When fluorite-type PtGa2 is calculated with DFT (r2SCAN), the shear modulus is 24 GPa and the Young's modulus is 69 GPa. Experiment gives CrVO4 (Cmcm) an optical gap of 2.62 eV (from a Tauc plot for direct transitions, at room temperature, by optical absorption, on a pressed polycrystalline pellet). We ran G0W0@r2SCAN on orthorhombic CrVO4 (Cmcm) (start: r²SCAN) and found that its band gap by G0W0 from r2SCAN is 3.20 eV, its least direct gap within one spin by G0W0 from r2SCAN is 3.36 eV, its splitting of the conduction edge between the spins by G0W0 from r2SCAN is 0.00 eV and its splitting of the valence edge between the spins by G0W0 from r2SCAN is 0.00 eV. We ran AFQMC on the volume (against r2SCAN) on ilmenite-type ZnTiO3 (R-3) and found that its correction by AFQMC to the volume is 0.4 %. We ran r2SCAN+rVV10 on Cu2Ga2TeS3 (C2) and found that its energy of formation is -0.57 eV per atom. When BaZrN2 (P4/nmm) is calculated with AFQMC on cohesion (with the RPA's size correction), the cohesive energy by AFQMC is 5.868 eV per atom and the share of the cohesive energy that comes from correlation is 43 %. We ran the RPA on formation and cohesion (on r2SCAN's orbitals) on Sr2CuIn3 (Cm) and found that its cohesive energy by the RPA is 2.67 eV per atom. In experiments on TaV2 (Fd-3m), the bulk modulus is 194 GPa (C15, 298 K). When TaV2 Laves phase (Fd-3m) is calculated with DFT (r2SCAN), the bulk modulus is 208 GPa. We ran r2SCAN+rVV10 on Tl4Sn (R-3m) and found that its shear modulus is 5.3 GPa and its Young's modulus is 15 GPa.